Within PBEsol, InGaN2 (space group R-3m, #166) is found to have a lowest optical phonon frequency at Γ (imaginary shown as negative) of 128.5 cm-1.

Within HSE06, InSbNAs (space group R3m, #160) (keeping the InGaNAs lattice) is found to have a N(E) within ~0.2 eV of E_F of 0.249 states/eV per atom.

CsInCdBr6 (space group P312) was studied in PBEsol, where its bulk modulus B_0 equals 14 GPa.

Mg3NiO4 (space group Pm-3m, #221) (-3% axial strain in the [110] direction) was studied in PBEsol+SOC, where its total magnetic moment per atom equals 0.0 μB per atom.

Within PBEsol, Cu2CdZnO4 (space group I-42m, #121) (remark: without LO-TO splitting) is found to have an ω_max(Γ) of 554 cm-1.

WMoS4 (space group P-6m2) was studied in GFN1-xTB (tight binding) (remark: doubtful: it relaxed to a cell whose proportions differ from the given one's by over 8%), where its mean atomic volume equals 17 Å³ per atom.

Within r2SCAN+rVV10, Zr2Al (space group P-62m, #189) is found to have a N(E) within ~0.2 eV of E_F of 0.751 states/eV per atom.

Within CHGNet 0.3.0 (machine-learned potential), wurtzite beryllium oxide (+1% axial strain in the [1-100] direction) is found to have a mean atomic volume of 7 Å³ per atom. In the lab, unstrained BeO (P63mc) shows a volume of 6.90 Å³/atom (diffraction).

SbAsO2F2 (space group P1, #1) was studied in r2SCAN+D3(BJ), where its mean atomic volume equals 17 Å³ per atom.

In4P3Sb (space group P3m1, #156) was studied in PBEsol, where its lowest optical phonon frequency at Γ (imaginary shown as negative) equals 29.94 cm-1.

CaPbCdO2I2 (space group Cm, #8) was studied in r2SCAN, where its ρ equals 6.115 g/cm^3, its avg. NN distance r_NN equals 2.462 angstrom, its cell length a equals 12.42 angstrom, its unit-cell parameter b equals 4.039 angstrom, its c equals 8.259 angstrom and its interaxial angle β in the conventional cell equals 122.2 deg.

Within PBEsol, Cu2GaAlTe4 (space group I-4, #82) is found to have an enthalpy of formation of -0.3 eV/atom.

Au5Ag (space group P-62m, #189) (+0.75% shear deformation between [0001] and [11-20]) was studied in EAM (force field), where its lowest optical phonon frequency at Γ (imaginary shown as negative) equals 51.03 cm-1.

Within MACE-MPA-0 (machine-learned potential), HfPtGa (space group P63/mmc, #194) is found to have an enthalpy of formation of -0.9 eV/atom.

Zr4PtZn (space group Cmmm, #65) was studied in HSE06, where its lowest optical phonon frequency at Γ (imaginary shown as negative) equals 17.56 cm-1.

Nb2MoPt (space group Fm-3m, #225) was studied in r2SCAN, where its lowest optical phonon frequency at Γ (imaginary shown as negative) equals 112.5 cm-1.

Hf2VAu (space group P4/mmm, #123) (keeping the Ti2VAu lattice) was studied in r2SCAN, where its in-plane ρλ product equals 7.216 10⁻¹⁶ Ω m² and its ρ × λ parallel to the c axis equals 9.535 10⁻¹⁶ Ω m².

HfPtPdCu (space group I-4m2) (+2.4% biaxial strain in the (001) plane) was studied in MACE-MPA-0 (machine-learned potential), where its ΔE vs. the undeformed cell equals 10.40 meV per atom and its ⟨σ_∥⟩ (tension positive) equals 4.091 GPa.

PdSi2 (space group I4/mcm, #140) was studied in HSEsol, where its lowest optical phonon frequency at Γ (imaginary shown as negative) equals 82.54 cm-1.

Ga5Al3As8 (space group Amm2) was studied in LDA (remark: doubtful: it includes the strain energy of another functional's geometry), where its enthalpy of formation equals -0.4 eV/atom.

Within r2SCAN, rutile hafnium oxide ((001) in-plane biaxial strain of -2%) (remark: without LO-TO splitting) is found to have an ω_max(Γ) of 851 cm-1. When unstrained HfO2 (monoclinic, P21/c) is measured, the highest zone-centre phonon is 774 cm⁻¹ (highest Raman-active mode, Raman spectroscopy).

Within PET-MAD-S 1.6 (machine-learned potential), SiGe (space group P-6m2, #187) is found to have a total energy per atom referenced to the zinc-blende (B3) structure of 8.96 meV per atom.

In3Al2NSb4 (space group Imm2) was studied in HSE06, where its N(E) within ~0.2 eV of E_F equals 0.048 states/eV per atom.

Ca2Ir2ZnSi (space group P4mm, #99) was studied in PET-MAD-S 1.6 (machine-learned potential), where its VRH shear modulus G equals 37.18 GPa, its E_VRH equals 88.47 GPa, its c11 equals 138.3 GPa, its c12 equals 25.86 GPa, its c13 equals 26.59 GPa and its c33 equals 47.04 GPa.

Hf4ZnSnN2 (space group P-6m2, #187) was studied in SevenNet-l3i5 (machine-learned potential), where its bulk modulus B_0 equals 149 GPa.

V3NbRu2 (space group P4/mmm, #123) was studied in LDA, where its enthalpy of formation equals -0.2 eV/atom.

BaSnZnSb2 (space group Cmc21) (at 3 GPa) was studied in r2SCAN (remark: without LO-TO splitting), where its ω_max(Γ) equals 162 cm-1.

Within r2SCAN+D3(BJ), Au2SiS3 (space group Cmc21, #36) is found to have a calculated minimum direct band gap of 1.865 eV.

Within r2SCAN+D4, Cd2Mg3ZnS2Se4 (space group P1, #1) is found to have a calculated bandgap of 2.4 eV.

TiSn2Te6 (space group P-31m, #162) was studied in LDA (remark: doubtful), where its N(E) within ~0.2 eV of E_F equals 0.953 states/eV per atom.

Within Stillinger-Weber (force field), Cd2Hg2STe3 (space group Pmm2, #25) (remark: without LO-TO splitting) is found to have an ω_max(Γ) of 340 cm-1.

Within r2SCAN, V2MoFe (space group Fm-3m) (remark: doubtful) is found to have a mean magnitude of the group velocity on the Fermi surface of 2.527 10⁵ m/s.